{"compound": "H₄NI phase III", "method": "r2SCAN+D3(BJ)", "mean atomic volume [A^3/atom]": 13.2}
{"compound": "ZrSnS4", "space_group": "C2/m", "system": "sheet, 2 layers", "method": "rVV10", "average electron effective mass [m0]": 0.63}
{"compound": "Ir₃CuZn₄", "space_group": "I4/mmm", "method": "HSE06 hybrid DFT", "density of electronic states g(E) within roughly 0.2 eV on either side of the Fermi level [states/eV per atom]": 0.248}
{"compound": "GaAl2BN4", "space_group": "I-4", "system": "(100) surface, 4.2 Å film", "method": "r2SCAN meta-GGA", "surface energy γ [J/m²]": 2.12}
{"compound": "BaRh₂In", "space_group": "P6₃/mmc", "method": "HSE06 hybrid DFT", "calculated band gap [eV]": 0.00}
{"compound": "La4Si3", "space_group": "I-43d", "method": "r2SCAN meta-GGA", "density of electronic states g(E) within roughly 0.4 eV on either side of the Fermi level [states/eV per atom]": 0.434}
{"compound": "TiAl2Cl8", "space_group": "C2/c", "system": "neutral Al vacancy, 44-atom cell", "method": "r2SCAN+D3(BJ)", "cell spin magnetic moment [Bohr magnetons]": 5, "maximum site-projected spin moment [Bohr magnetons]": 1.562}
{"compound": "RuNiAl₁₂", "space_group": "Amm2", "method": "DFT (PBEsol)", "density of electronic states g(E) within roughly 0.4 eV on either side of the Fermi level [states/eV per atom]": 0.394}
{"compound": "CrFeAs", "space_group": "P-62m", "method": "DFT (PBEsol)", "remark": "not the ground state", "density of electronic states g(E) within roughly 0.4 eV on either side of the Fermi level [states/eV per atom]": 1.055, "spin polarization P close to the Fermi level [%]": 22.61, "maximum site-projected spin moment [Bohr magnetons]": 1.864, "experiment": "ordered moment 1.38 μB (single crystal, for Cr, 2.5 K, single-crystal neutron diffraction)"}
{"compound": "MgPSe3", "space_group": "R-3", "system": "sheet, 3 layers", "method": "rVV10", "hole effective mass (harmonic mean over directions) [m0]": 0.587}
{"compound": "TaCuGe₂", "space_group": "P4/nmm", "system": "neutral germanium on the copper site (Ge_Cu), calculated in a cell of 32 atoms", "method": "DFT (PBEsol)", "density of electronic states g(E) within roughly 0.4 eV on either side of the Fermi level [states/eV per atom]": 0.350}
{"compound": "Ti₄IrAu", "space_group": "P4/mmm", "method": "HSEsol", "density of electronic states g(E) within roughly 0.4 eV on either side of the Fermi level [states/eV per atom]": 0.337}
{"compound": "NbW2Mo", "system": "(010) film, about 9 Å thick (on the ordered crystal's own axes)", "method": "HSE06 hybrid DFT", "calculated band gap [eV]": 0.00}
{"compound": "Ca₂Au₄AgGa₃", "space_group": "P4̄m2", "system": "aluminum incorporated on the gallium sublattice (Al_Ga) (8-fold site), x_Al = 16.7%", "method": "r2SCAN meta-GGA", "remark": "doubtful: differences from other cells or methods may come from unequal k-meshes, smearings or other settings", "lattice constant a [Å]": 4.337, "lattice parameter c [Å]": 11.00, "average distance from the dopant site to its 8 nearest neighbors [Å]": 2.866, "change in average atomic volume [%]": 0.030}
{"compound": "LaScAl₂", "space_group": "Fm3̄m", "system": "manganese incorporated on the scandium sublattice (Mn_Sc), 1 out of 8", "method": "DFT (PBEsol)", "energy of substitution [eV]": 1.71}
{"compound": "MgZrZn₂", "space_group": "P4/mmm", "system": "(110) facet, 10.9 Å thick film", "method": "HSE06 hybrid DFT", "density of electronic states g(E) within roughly 0.2 eV on either side of the Fermi level [states/eV per atom]": 0.548}
{"compound": "Co₇Ni₂", "space_group": "P3̄1m", "system": "neutral cobalt vacancy (V_Co) (next to 6 Co and 6 Ni), 27-atom cell, Ni-rich growth conditions", "method": "HSE06 hybrid DFT", "remark": "doubtful: it includes the strain energy of another functional's geometry", "formation enthalpy [eV]": 1.24}
{"compound": "La6In2Sb", "system": "(10-10) film, about 8 Å thick (on the ordered crystal's own axes), with Zn for the outermost In", "method": "HSE06 hybrid DFT", "calculated band gap [eV]": 0.00}
{"compound": "Rb2NaAsF6", "space_group": "Fm-3m", "system": "Cd substituting for Na, 1 in 4", "method": "r2SCAN meta-GGA", "energy of substitution [eV]": 4.16}
{"compound": "Pd4Cu", "space_group": "I4/mmm", "system": "(110) surface, 3.9 Å film", "method": "BEEF-vdW", "remark": "doubtful: it includes the strain energy of another functional's geometry", "surface energy γ [J/m²]": 1.47}
{"compound": "HfZrTi₂S₈", "space_group": "C2/m", "method": "DFT-LDA", "calculated band gap [eV]": 0.21}
{"compound": "H₂MnPCO₆", "space_group": "C2/m", "system": "platinum incorporated on the manganese sublattice (Pt_Mn), 1 out of 4", "method": "r2SCAN meta-GGA", "cell spin magnetic moment [Bohr magnetons]": 17, "maximum site-projected spin moment [Bohr magnetons]": 4.448}
{"compound": "Y3PtAl3Si2", "space_group": "P-62m", "system": "(10-10) surface, 11.8 Å film", "method": "DFT (PBEsol)", "remark": "doubtful", "density of electronic states g(E) within roughly 0.2 eV on either side of the Fermi level [states/eV per atom]": 0.328}
{"compound": "FeNi5P", "space_group": "P4/mmm", "system": "neutral P-on-Ni antisite (11-fold site), 28-atom cell", "method": "DFT (PBEsol)", "density of electronic states g(E) within roughly 0.4 eV on either side of the Fermi level [states/eV per atom]": 0.756, "spin polarization P close to the Fermi level [%]": -31.85, "cell spin magnetic moment [Bohr magnetons]": 16.32, "maximum site-projected spin moment [Bohr magnetons]": 2.998}
{"compound": "Cs₃RbTe₂", "space_group": "P4̄m2", "system": "neutral tellurium vacancy (V_Te), vs. pure elements, 24 atoms/cell", "method": "r2SCAN+D4", "formation enthalpy [eV]": 4.07}
{"compound": "TiMoC", "space_group": "R3m", "system": "(11-20) surface, 6.0 Å film", "method": "DFT-LDA", "remark": "doubtful: it includes the strain energy of another functional's geometry", "surface energy γ [J/m²]": 3.45}
{"compound": "delafossite copper(I) gallium oxide", "method": "GAM", "calculated widest gap in the density of states around EF [eV]": 1.217, "calculated energy gap between occupied and unoccupied states [eV]": 1.217, "experiment": "band gap 2.55 eV (powder, optical absorption)"}
{"compound": "TlSbTe₂ (thallium antimony ditelluride)", "space_group": "C2/m", "method": "SevenNet-l3i5 (machine-learned potential)", "compression modulus [GPa]": 28}
{"compound": "Ca₂Au₃Zn₄Sn", "space_group": "C222", "method": "r2SCAN+rVV10", "density of electronic states g(E) within roughly 0.4 eV on either side of the Fermi level [states/eV per atom]": 0.381}
{"compound": "MgTl₂SiSe₄", "space_group": "I4̄2m", "method": "HSE06 hybrid DFT", "calculated direct band gap [eV]": 1.307}
{"compound": "YbNi₄P₂", "space_group": "P4₂/mnm", "method": "r2SCAN meta-GGA", "lattice constant a [Å]": 7.042, "lattice parameter c [Å]": 3.538, "experiment": "a = 7.052, c = 3.588 Å (diffraction)"}
{"compound": "Sc₆BiSe₃", "space_group": "P2₁/m", "system": "(100) facet, 10.0 Å thick film", "method": "optB88-vdW", "density of electronic states g(E) within roughly 0.2 eV on either side of the Fermi level [states/eV per atom]": 0.820}